Simulation summary

According to GGA-PBE, cubic Li2MgAs in F-43m has a crystallographic density Dx of 2.61 g/cm3, an energy above the lowest-energy combination of other phases of 284 meV per atom, an atomisation energy per atom of 2.28 eV/atom and a density of states at the Fermi level of 0.65 per eV per atom.

At the r2SCAN+rVV10 level, Fe3Rh2Ga in P-3m1 shows a current spin polarization of 71 %, a root-mean-square band velocity at EF of 5.55 10⁵ m/s, a smallest principal plasma frequency of 4.07 eV, a ρλ product of 18.0 10⁻¹⁶ Ω m², a resistivity–mean free path product along the most favorable axis of 17.4 10⁻¹⁶ Ω m² and a ρλ along the worst axis of 19.2 10⁻¹⁶ Ω m².

According to HSE06+D3, trigonal K2CaGe2Te2O12 in P-3 has an E_f of -1.70 eV/atom.

At the r2SCAN+rVV10 level, monoclinic Hg2As3Br in C2/c shows a largest principal effective mass of holes of 1.04 m₀, an energy separation between the highest and second-highest valence bands at the VBM k-point of 0.18 eV, a minimum energy separation to the next conduction band for states near the CBM of 0.83 eV, a minimum splitting between the top two valence bands near the VBM of 0.00 eV, an abs(Ec↑ − Ec↓) of 0.00 eV and a splitting between the spin-up and spin-down valence band maxima of 0.00 eV.

According to GGA-PBEsol, tetragonal Li6Cu4P5 in I-4 (wavelength: 633, thickness: 10) has a lowest principal plasma energy of 3.41 eV, a plasma frequency anisotropy ωp,mid/ωp,max along the principal axes of 1, a width of the transparency window above the lowest plasmon of 0.00 eV, a reflectance (633 nm) of 77 %, a −Re(ε)/Im(ε) at a wavelength of 633 nm of 2.60 and a CIE 1976 lightness (L*) of 78.

At the r²SCAN level, monoclinic Ba2CaTaO5(OH) in Cm shows an E_f of -2.97 eV/atom.

At the DD-r2SCANH with spin-orbit coupling level, BaCa(BO3)F in P-62m shows a DD-r2SCANH minimum direct gap minus fundamental gap of 0.00 eV.

At the r²SCAN level, tetragonal Lu2Rh3Cd in P4/mmm shows a mean atomic volume of 17.7 A^3/atom.

In experiments on BP (F-43m), the smallest direct gap is 4.25 eV (film, photo- and electroreflectance). At the r²SCAN level, zinc-blende boron phosphide shows a theoretical direct gap Eg^dir of 3.60 eV.

Measurements on GeSe (Pnma) find a formation enthalpy of -50.3 kJ/mol (298.15 K, fluorine combustion calorimetry). At the vdW-DF-cx level, rhombohedral germanium selenide shows an E_f of -0.25 eV/atom.

At the r2SCAN+rVV10, averaged at 300 K level, orthorhombic NaCN (sodium cyanide) in Imm2 shows a ⟨mh*⟩ of 4.29 m₀.

According to r²SCAN, monoclinic LaTiNbO6 in Cm has a frequency of the highest optical mode at q = 0 neglecting LO–TO splitting of 794 cm^-1, a wavenumber of the most intense Raman band in the 120–400 cm⁻¹ region of 122 cm^-1, a scattering efficiency S of the strongest band at Raman shifts from 120 to 400 cm⁻¹ of 482.3 10⁻⁹ per cm and steradian, a total Raman scattering efficiency in the 120–400 cm⁻¹ range (excluding LO modes) of 1317.6 10⁻⁹ per cm and steradian and an area of the most intense Raman band in the 120–400 cm⁻¹ range as a percentage of the full-spectrum area of 19 %.